crystal; space group; method; V/N [Å3/atom]; experimental value
Na3HF2; P-3m1; HSE06; 12.9; -
Nb3Rh; Fm-3m; PET-MAD-S 1.6 (machine-learned potential); 16.8; Nb3Rh (Pm-3n): volume = 16.73 Å³/atom (diffraction)
Ba2ZnAsBi; P2_1/m; SevenNet-0 (machine-learned potential); 37.6; -
LaYSbO2; I4mm; PBEsol; 20.6; -